## CaSi2B2O8 (space group Pnma)
a fit to the RPA's screening (on r2SCAN's bands) results
screening parameter: 1.44 Å⁻¹

## C$_{4}$Hf$_{9}$N$_{6}$ (space group C2/c)
r²SCAN results
heat of formation: -1.6 eV per atom

## GeScTa (space group Pnma)
r²SCAN results
D$_{calc}$: 8.83 g/cm3
energy relative to competing phases: 96 meV/atom
crystal binding energy relative to isolated atoms: 5.86 eV per atom
electronic DOS g(E$_{F}$): 0.70 per eV per atom

## CrN$_{18}$O$_{6}$Zr$_{15}$ (space group R3), non-spin-polarized
r²SCAN results
cell volume per atom: 13 Å³/atom

## HgMgTe$_{2}$ (space group I-42d), H interstitial (H$_\text{i}$)
the study of a defect in HSE06 (with r2SCAN+rVV10's lattice and size correction) results
E$_{C}$ − E$_{D}$ (HSE06): 0.41 eV
HSE06 defect acceptor level above the VBM: 1.23 eV
min(E$_{T}$ − E$_{V}$, E$_{C}$ − E$_{T}$) for the deepest defect level in HSE06: 0.41 eV
formation energy of interstitial H⁺ at the valence band maximum (HSE06, relative to H$_{2}$ gas): 0.79 eV

## Sr3Ga2As2S2 (space group R-3m)
HSE results
theoretical direct band gap: 0.93 eV
theoretical band gap with SOC: 0.87 eV

## La$_{15}$O$_{16}$S$_{8}$Se$_{4}$Tc (space group Pmm2)
r²SCAN results
highest magnetic moment on any atom: 2.18 μ_B
net magnetization: 0.00 T
energy advantage of parallel spin alignment over the best alternative arrangement: -1 meV per magnetic atom

## HgIn2GaSnP5 (space group C2221)
r2SCAN+rVV10 results
bulk modulus B$_{0}$: 73 GPa

## IrS$_{6}$Y$_{3}$ (space group Ia-3)
HSE results
theoretical energy band gap: 1.6 eV

## Ge$_{3}$Nd$_{2}$Ni (space group Imm2)
r²SCAN results
bulk modulus B$_{0}$: 91 GPa

## CrO$_{25}$Si$_{11}$ (space group C2)
r²SCAN results
heat of formation: -2.9 eV per atom

## AgAl$_{8}$O$_{48}$Y$_{23}$ (space group P1)
r²SCAN results
cell volume per atom: 13 Å³/atom

## CaFe4B4 (space group P42/n)
r²SCAN results
net spin moment: 0.0 μ_B/atom

## Al$_{3}$Sb$_{3}$Te$_{2}$Zn$_{2}$ (space group C2)
an optimally tuned hybrid with spin-orbit coupling results
theoretical energy band gap: 2.0 eV

## Sc$_{16}$Se$_{32}$Sr$_{7}$Te (space group C2/m)
HSEsol results
cell volume per atom: 26 Å³/atom

## S$_{24}$Sc$_{23}$Se$_{24}$Ta (space group P1)
r²SCAN results
remark: the magnetic order is undecided
highest magnetic moment on any atom: 0.42 μ_B
net magnetization: 0.01 T
magnitude of the spin polarisation P at the Fermi energy: 71 %
energy advantage of parallel spin alignment over the best alternative arrangement: 0.0 meV per magnetic atom

## F$_{3}$Ir (space group Pm-3m)
HSE results
heat of formation: -1.3 eV per atom
measured: Ir2F6 (R-3c): formation enthalpy -1013 kJ/mol (0 K)

## C$_{4}$W$_{9}$ (space group R32)
r²SCAN results
cell volume per atom: 13 Å³/atom

## Bi$_{3}$O$_{11}$Ru$_{3}$ (space group Pn-3), (100) slab
r²SCAN results
remark: perhaps lowered by a distortion
E$_{surf}$: 0.9 J m-2

## PbPt$_{2}$SnTi$_{2}$ (space group P-4m2), (001) slab
r2SCAN+rVV10 results
remark: may be polar
E$_{surf}$: 2.0 J m-2

## Cs3VTe4 (space group Pnma)
r2SCAN+rVV10 results
D$_{calc}$: 4.53 g/cm3
energy relative to competing phases: -8 meV/atom
crystal binding energy relative to isolated atoms: 3.15 eV per atom

## Fe4Pd4B (space group I4/mmm)
r²SCAN results
highest magnetic moment on any atom: 3.39 μ_B
net magnetization: 1.26 T
magnitude of the spin polarisation P at the Fermi energy: 61 %
energy advantage of parallel spin alignment over the best alternative arrangement: 34 meV per magnetic atom

## MgNiO$_{2}$ (space group R-3m)
r2SCAN+U results
net spin moment: 0.0 μ_B/atom

## Ba$_{7}$GdNO$_{23}$Ti$_{6}$Zr$_{2}$ (space group Cm)
r²SCAN results
D$_{calc}$: 6.07 g/cm3
energy relative to competing phases: 38 meV/atom
crystal binding energy relative to isolated atoms: 6.56 eV per atom